DFT results

Calculations on Rb₂SnCd₂Te₄ (C2/m, monoclinic) with PET-OMAD-S (machine-learned potential) yield a mean atomic volume of 35 Å3/atom.

With r2SCAN, we obtain for Ti₂Al (Immm, orthorhombic) a mean atomic volume of 16 Å3/atom.

Calculations on CsPbO₆I (P312, trigonal) (at 20 GPa) with r2SCAN yield a mean atomic volume of 14 Å3/atom.

Calculations on ScCo (Pm-3m, cubic) with r2SCAN-L yield a mean atomic volume of 15 Å3/atom. When it is measured, the volume is 15.55 Å³/atom (diffraction).

Calculations on AlB2-type CaSi₂ (at 2.5 GPa) with MACE-MPA-0 (machine-learned potential) yield a mean atomic volume of 20 Å3/atom. When CaSi2 (P-3m1) at ambient pressure is measured, the volume is 22.25 Å³/atom (diffraction).

With HSE06, we obtain for SrAg₂In (F-43m, cubic) a mean atomic volume of 25 Å3/atom.

With HSE06, we obtain for GeSi9 (R3m) a mean atomic volume of 20 Å3/atom.

With HSE06, we obtain for SrHgSn (P6₃mc, hexagonal) a mean atomic volume of 29 Å3/atom.